compound & space group & system & theory & remark & result & experiment \\
\hline
CaTiO3 (calcium titanium trioxide) & R3m, no. 160 & - & GGA-PBE & - & lowest optical phonon at the zone centre (negative if imaginary) 37.89 cm⁻¹; mean electronic relative permittivity 5.641; long-wavelength refractive index (mean over directions) 2.375; birefringence (extraordinary less ordinary index) -0.100 & CaTiO3 (Pnma): electronic permittivity 6 (from n squared); CaTiO3 (perovskite, Pnma): refractive index 2.34 (mean index), size of the birefringence 0.017 (at 589 nm) \\
Sr2ZrHfO6 & Pmm2, no. 25 & - & MACE-MPA-0 (machine-learned potential) & - & shear modulus (Hill average) 59.92 GPa; Young's modulus (Hill average) 157.6 GPa; Poisson's ratio (Hill average) 0.315; longitudinal speed of sound in a polycrystal 5.995 km/s; transverse speed of sound in a polycrystal 3.117 km/s; elastic Debye temperature 425.3 K & - \\
rock-salt burnt lime & Fm-3m, no. 225 & +3% biaxial strain in the (001) plane & GGA-PBE & - & volume 15 Å³ per atom & unstrained CaO (Fm-3m): volume 13.94 Å³/atom (298 K, diffraction) \\
ordered W0.25Mo0.75S2 & Pmm2, no. 25 & - & MACE-MPA-0+D3(BJ) (machine-learned potential) & - & bulk modulus 74 GPa & - \\
wolframite-type scandium orthotantalate & - & +1.6% biaxial strain in the (100) plane & vdW-DF-C09 & - & computed smallest direct gap 3.978 eV & - \\
HfZrFe2Si2 & P-62m, no. 189 & - & GGA-PBE & - & density 8.191 g/cm³; mean distance to the nearest neighbour 2.510 Å; lattice constant a 6.543 Å; lattice constant c 7.177 Å; mean distance from the Fe site to its 4 nearest neighbours 2.463 Å & - \\
TaGe & F-43m & - & GGA-PBE & - & density of states within about 0.2 eV of the Fermi level 0.845 states/eV per atom; mean Fermi velocity 3.695 10⁵ m/s & - \\
PtPdSi2 & Pmn21, no. 31 & +2% uniaxial strain along [010], other dimensions held & GGA-PBE & - & mean distance to the nearest neighbour 2.458 Å; shortest distance from Si to its first shell of neighbours 2.449 Å; longest distance from Si to its first shell of neighbours 2.897 Å & - \\
CuAlO2 (copper aluminum dioxide) & P4/mmm, no. 123 & - & vdW-DF-cx & - & computed band gap 0.0 eV & - \\
beta-trisilicon tetranitride & P63/m, no. 176 & +2.4% uniaxial strain along [1-100], other dimensions held & HSE06@PBE & - & computed smallest direct gap 6.045 eV & unstrained Si3N4 (c (cubic), Fd-3m): band gap 4.8 eV \\
Mn3Ge5As6 & I-4 & - & GGA-PBE & - & volume 21 Å³ per atom & - \\
GaSc4Al2N7 & I4mm, no. 107 & +2.25% biaxial strain in the (110) plane, other dimensions held & GGA-PBE & - & mean electron mass 0.26 electron masses & - \\
Pt2Ir2GeSi3 & Pm, no. 6 & - & MACE-MPA-0 (machine-learned potential) & - & volume 15 Å³ per atom & - \\
Ag2PbO2 & C2/c & - & GGA-PBE & - & lattice constant a 8.796 Å; lattice constant b 9.128 Å; lattice constant c 6.232 Å; density 8.089 g/cm³; mean distance to the nearest neighbour 2.144 Å; β of the conventional cell 131.7 ° & b = 8.704 Å (crystal structure refinement, on the paper's own axes) \\
Cd3Ga2SnO8 & Cm, no. 8 & -1.2% biaxial strain in the (001) plane & DFT-LDA & - & energy relative to the unstrained cell 2.329 meV/atom; mean in-plane stress, positive in tension -2.374 GPa & - \\
ordered Cd0.75Hg0.25Te & Cm, no. 8 & -1% biaxial strain in the (100) plane & MACE-MPA-0 (machine-learned potential) & - & volume 36 Å³ per atom & - \\
NiCu7 & C2/m, no. 12 & +2.4% biaxial strain in the (001) plane & PET-OMat-S (machine-learned potential) & - & energy relative to the unstrained cell 10.95 meV/atom; mean in-plane stress, positive in tension 5.896 GPa & - \\
Co4HfNbSi4 & Cmmm, no. 65 & - & GGA-PBE & - & lattice constant a 5.210 Å; lattice constant b 9.707 Å; lattice constant c 5.212 Å; density 7.805 g/cm³; mean distance to the nearest neighbour 2.357 Å; shortest distance from Hf to its first shell of neighbours 2.851 Å & - \\
wurtzite indium monophosphide & - & - & GFN1-xTB (tight binding) & - & volume 27 Å³ per atom & InP (F-43m): volume 25.41 Å³/atom (diffraction) \\
cubic Laves phase LuAl2 & - & - & rev-vdW-DF2 & - & Poisson's ratio (Hill average) 0.203; longitudinal speed of sound in a polycrystal 5.057 km/s; transverse speed of sound in a polycrystal 3.087 km/s; elastic Debye temperature 380.2 K & Debye temperature 384 K (MgCu2 type, calorimetric, specific heat) \\
BaPbZr2O6 & Amm2, no. 38 & +4.5% biaxial strain in the (001) plane, other dimensions held & GGA-PBEsol & - & computed band gap 2.9 eV & - \\
LiZn3B & P6/mmm, no. 191 & at 3 GPa & MACE-MPA-0 (machine-learned potential) & - & volume 14 Å³ per atom & - \\
bronze-phase titanium(IV) oxide & - & +2.4% biaxial strain in the (001) plane, other dimensions held & GGA-PBEsol & - & mean electron mass 2.39 electron masses & unstrained TiO2 (anatase, I41/amd): electron mass 1 m_e (smallest effective mass, slightly oxygen-deficient) \\
CaCo2Se4 & Fd-3m, no. 227 & - & GGA-PBEsol & - & volume 21 Å³ per atom & - \\
zinc-blende aluminum monophosphide & F-43m, no. 216 & - & GGA-PBE & - & mean electron mass 0.33 electron masses & - \\
WRuO4 & Cmmm, no. 65 & at 8 GPa & r2SCAN+rVV10 & - & density of states within about 0.2 eV of the Fermi level 0.371 states/eV per atom & - \\
Ta2TiCo9 & P-3m1, no. 164 & - & SevenNet-l3i5 (machine-learned potential) & - & shear modulus (Hill average) 71.29 GPa; Young's modulus (Hill average) 192.2 GPa; elastic constant C11 320.5 GPa; elastic constant C12 161.6 GPa; elastic constant C13 147.8 GPa; elastic constant C33 337.6 GPa & - \\
LaTaO4 & P-4m2 & - & PW91 & - & mean electron mass 0.84 electron masses & - \\
Al3P2As & P3m1, no. 156 & +1% uniaxial strain along [0001] & GW (G0W0 from PBE) & - & computed band gap 2.3 eV & - \\
MoTaTe4 & P-6m2 & - & rev-vdW-DF2 & - & computed band gap 0.0 eV & - \\
HfWGeSiO8 & P-1, no. 2 & - & TPSS & - & density of states within about 0.4 eV of the Fermi level 0.215 states/eV per atom & - \\
InGa7P5As3 & Cm, no. 8 & -1% uniaxial strain along [010] & HSE06@PBE & doubtful: the k-mesh, or the interpolation on it, may be too coarse & computed band gap 1.6 eV & - \\